{"formula": "ordered Cs0.5K0.5I0.5Br0.5", "sg": "#51", "xc": "PBE", "calculated lowest direct bandgap [eV]": 3.70}
{"formula": "layered perovskite K2La2Ti3O10", "xc": "HSE06", "calculated lowest direct bandgap [eV]": 3.76}
{"formula": "As2Te2Se", "sg": "#8", "xc": "HSE06", "calculated lowest direct bandgap [eV]": 1.78}
{"formula": "Bi4TaO8Cl", "sg": "#123", "xc": "HSE06", "calculated lowest direct bandgap [eV]": 2.83}
{"formula": "LiLuTe2", "sg": "R-3m", "xc": "HSE06", "calculated lowest direct bandgap [eV]": 3.17, "theoretical density [g/cm³]": 6.54, "energy above the lowest-energy combination of other phases [meV/atom]": -33}
{"formula": "LaNb2VO6", "sg": "#1", "xc": "r2SCAN", "calculated lowest direct bandgap [eV]": 1.32}
{"formula": "VO (vanadium monoxide)", "sg": "#59", "xc": "HSE06", "calculated lowest direct bandgap [eV]": 3.59, "theoretical density [g/cm³]": 5.64, "experiment": "VO (rock-salt, Fm-3m): density = 5.55 g/cm³ (298 K, highly defective lattice with vacancies, pyknometry)"}
{"formula": "spinel Tm2MgSe4", "xc": "HSEsol", "remark": "4f levels left out", "calculated lowest direct bandgap [eV]": 2.15}
{"formula": "RbCaSb", "sg": "#129", "xc": "HSE06", "calculated lowest direct bandgap [eV]": 2.39}
{"formula": "SbBO3", "sg": "#5", "xc": "PBE", "calculated lowest direct bandgap [eV]": 3.82}
{"formula": "Mn2FeCl6", "sg": "#58", "xc": "r2SCAN", "calculated lowest direct bandgap [eV]": 1.14}
{"formula": "TlAuS2", "sg": "P4/mbm", "xc": "HSEsol", "calculated lowest direct bandgap [eV]": 1.16, "calculated E_gap with SO coupling [eV]": 0.34, "theoretical density [g/cm³]": 7.96, "energy above the lowest-energy combination of other phases [meV/atom]": 33}
{"formula": "NbMoO4", "sg": "#65", "xc": "r2SCAN+U", "calculated lowest direct bandgap [eV]": 0.99}
{"formula": "AuGaO2", "sg": "#166", "xc": "HSE06", "calculated lowest direct bandgap [eV]": 2.96, "theoretical density [g/cm³]": 10.30, "energy above the lowest-energy combination of other phases [meV/atom]": 31}
{"formula": "NaOH (sodium hydroxide)", "sg": "#57", "xc": "HSE06", "calculated lowest direct bandgap [eV]": 5.51}
{"formula": "NbI2Cl2", "sg": "#71", "xc": "HSE06", "calculated lowest direct bandgap [eV]": 1.88}
{"formula": "V3F8", "sg": "C2/m", "xc": "r2SCANh", "calculated lowest direct bandgap [eV]": 0.62, "theoretical density [g/cm³]": 3.61}
{"formula": "Rb2AgTmCl6", "sg": "Fm-3m", "xc": "HSE06", "remark": "4f levels left out", "calculated lowest direct bandgap [eV]": 5.77}
{"formula": "Li4AgI5", "sg": "#82", "xc": "HSE06", "calculated lowest direct bandgap [eV]": 4.61}
{"formula": "Ba2Lu2O5", "sg": "#63", "xc": "HSE06", "calculated lowest direct bandgap [eV]": 4.07, "theoretical density [g/cm³]": 7.92, "energy above the lowest-energy combination of other phases [meV/atom]": 96}
{"formula": "Ba5Ru2O9Br2", "sg": "#194", "xc": "r2SCAN+rVV10", "calculated lowest direct bandgap [eV]": 1.53}
{"formula": "LiBeP", "sg": "#129", "xc": "HSE06", "calculated lowest direct bandgap [eV]": 2.23, "theoretical density [g/cm³]": 2.02, "energy above the lowest-energy combination of other phases [meV/atom]": -131, "experiment": "density = 1.98 g/cm³ (anti-PbFCl type)"}
{"formula": "Be2As2O7", "sg": "#147", "xc": "HSE06", "calculated lowest direct bandgap [eV]": 6.07}
{"formula": "KLaTi2O6", "sg": "#121", "xc": "HSE06", "calculated lowest direct bandgap [eV]": 3.44, "theoretical density [g/cm³]": 5.23, "energy above the lowest-energy combination of other phases [meV/atom]": 47}
{"formula": "ordered Rb0.5Li0.5MgBi", "sg": "#129", "xc": "HSEsol", "calculated lowest direct bandgap [eV]": 1.14, "theoretical density [g/cm³]": 5.14, "energy above the lowest-energy combination of other phases [meV/atom]": 6}
{"formula": "RaCO3", "sg": "P63mc", "xc": "HSE06", "calculated lowest direct bandgap [eV]": 5.82, "theoretical density [g/cm³]": 5.72}
{"formula": "Cs3Ag2AuP2", "sg": "C2/m", "xc": "HSE06", "calculated lowest direct bandgap [eV]": 1.93, "theoretical density [g/cm³]": 5.55, "energy above the lowest-energy combination of other phases [meV/atom]": -2}
{"formula": "α-lanthanum metaborate", "xc": "PBE", "calculated lowest direct bandgap [eV]": 4.61}
{"formula": "MnSiF6", "sg": "Pnn2", "xc": "r2SCAN+U", "calculated lowest direct bandgap [eV]": 5.49}
{"formula": "ZnB2O4 (zinc metaborate)", "sg": "#122", "xc": "r2SCAN", "calculated lowest direct bandgap [eV]": 4.32}
{"formula": "K4Fe3Cl12", "sg": "#139", "xc": "r2SCAN+U+rVV10", "calculated lowest direct bandgap [eV]": 1.32}
{"formula": "Ruddlesden–Popper Cs2SnI2Cl2", "xc": "HSE06", "calculated lowest direct bandgap [eV]": 2.02, "experiment": "optical gap = 2.62 eV"}